Simulation summary

DFT (PBEsol) gives Zn2MgO3 (P6_3mc, no. 186) a lattice constant a of 3.256 Å, a lattice constant c of 15.50 Å, a density of 4.739 g/cm³, a mean distance to the nearest neighbour of 1.973 Å, a shortest distance from Zn to its first shell of neighbours of 1.976 Å and a longest distance from Zn to its first shell of neighbours of 1.986 Å.

MACE-MPA-0 (machine-learned potential) predicts that CoFe7 (C2/m, no. 12) has a lowest optical phonon at the zone centre (negative if imaginary) of 117.0 cm⁻¹.

EAM (force field) gives CuTi (P4/nmm, no. 129) ((001) biaxial strain, ε = -1.5%) a lowest optical phonon at the zone centre (negative if imaginary) of 168.0 cm⁻¹.

DFT (PBE) gives FeRuBi2O6 (Cm, no. 8) a net magnetic moment of 0.6 μB/atom.

PBE+D3(BJ) predicts that TaSbSe5 (Pm) has a shortest distance from Sb to its first shell of neighbours of 2.599 Å and a longest distance from Sb to its first shell of neighbours of 2.635 Å.

DFT-LDA predicts that MoWSe4 (P-6m2, no. 187) (fixed WMoS4 cell) has a theoretical smallest direct gap of 1.118 eV. When unstrained MoWSe4 (alloy, P63/mmc) is measured, the smallest direct gap is 1.6 eV (80 K, reflectance).

DFT (PBEsol) predicts that InGaN2 (P4/mmm) has a density of 7.883 g/cm³, a mean distance to the nearest neighbour of 2.234 Å, a lattice constant a of 3.166 Å, a lattice constant c of 4.468 Å and a mean distance from the Ga site to its 6 nearest neighbours of 2.237 Å.

DFT (PBEsol) gives rutile zinc fluoride (-1.5% strain applied along the [001] axis) a mean electron effective mass of 0.43 m_e.

r2SCAN+D4 predicts that potassium bromide (P6_3/mmc, no. 194) has a volume of 44 Å³/atom. In the lab, KBr (Fm-3m) shows a volume of 35.69 Å³/atom (diffraction).

HSE06@PBE predicts that cubic HfO2 (Fm-3m) has a theoretical smallest direct gap of 5.499 eV. When HfO2 (phase not stated) is measured, the smallest direct gap is 5.9 eV.

DFT-LDA predicts that RuNbN2 (P-6, no. 174) (remark: doubtful: it includes the strain energy of another functional's geometry) has a formation energy of -0.9 eV/atom.

DFT (PBEsol) predicts that PtInSn (F-43m) has a density of states within about 0.2 eV of the Fermi level of 0.314 states/eV per atom, a mean Fermi velocity of 10.54 10⁵ m/s, a shear modulus (Hill average) of 33.26 GPa, a Young's modulus (Hill average) of 90.38 GPa, an elastic constant C11 of 150.9 GPa and an elastic constant C12 of 84.41 GPa.